formula, space group, system, experimental value, theory, remark, result
SnBaO₂S, "P4/mmm, #123", -, -, PBE+D3(BJ), -, calculated band gap 0.00 eV
tetragonal PbTiO3, P4mm, +1% biaxial strain in the (001) plane, -, DFT-PBEsol, -, strain normal to the (001) plane -2.378 %
alpha-caustic soda, "Cmcm, #63", "-1.5% strain along the [100] axis, no transverse cell relaxation", -, WC, -, electron effective mass 0.49 m_e
ZrBr₄ (zirconium(IV) bromide), "P2/c, #13", "under biaxial strain of +3% in the (001) plane, other dimensions fixed", -, r2SCAN+D3(BJ), doubtful, electron effective mass 3.13 m_e
SiPCl, "P1, #1", "+1.6% strain along the [001] axis, no transverse cell relaxation", -, r2SCAN+D3(BJ), -, "hole mass (harmonic mean over directions) 0.414 m_e; energy relative to the unstrained cell 1.787 meV/atom; uniaxial stress, positive in tension 1.474 GPa"
AlInSc₂N₄, "P2/m, #10", -, -, DFT-PBEsol, -, shear modulus (Hill average) 129.6 GPa; Young's modulus (Hill average) 323.1 GPa; Poisson's ratio (Hill average) 0.246; longitudinal speed of sound in a polycrystal 8.377 km/s; transverse speed of sound in a polycrystal 4.859 km/s
Sn₂CuAu, "R3, #146", -, -, LAK, -, calculated band gap 0.00 eV
ZrSi2, Cmcm, +2.4% biaxial strain in the (001) plane, unstrained ZrSi2 (Cmcm): volume 16.71 Å³/atom (diffraction), DFT-PBE, -, volume 17.4 Å³/atom
HfWO5, Pmma, at 10 GPa, -, DFT (r2SCAN), -, lowest optical phonon at the zone centre (negative if imaginary) -203.4 cm⁻¹
Cu (copper), -, -, bulk modulus 137.8 GPa, PBE+D3(BJ), -, bulk modulus 158 GPa
VNi₂ScO₆, "P2₁/m, #11", -, -, PBE+U, -, lattice constant a 5.166 Å; lattice constant b 7.560 Å; lattice constant c 5.317 Å; β of the conventional cell 91.20 °
CdZnSi2O6, R3, -, -, DFT-PBE, -, volume 10.7 Å³/atom
SnTa₆Ge, "Pm3̄, #200", biaxially strained by +1.5% in the (001) plane, -, DFT-PBE, -, "density of states within about 0.2 eV of the Fermi level 1.084 states/eV per atom; energy relative to the unstrained cell 7.312 meV/atom; mean in-plane stress, positive in tension 4.708 GPa"
PbGe₃O₈, "Immm, #71", -, -, DFT-PBEsol, -, formation energy -1.47 eV/atom
TiHfBa₂O₆, "Fm3̄m, #225", -, -, DFT-PBEsol, "doubtful: the cells may differ in a second way, such as a distortion that only some of them made, so their differences needn't come from the stated change", energy relative to the Pmm2 order -6.521 meV/atom
YAg3B, Pm-3m, -, -, DFT (LDA), -, density of states within about 0.2 eV of the Fermi level 0.391 states/eV per atom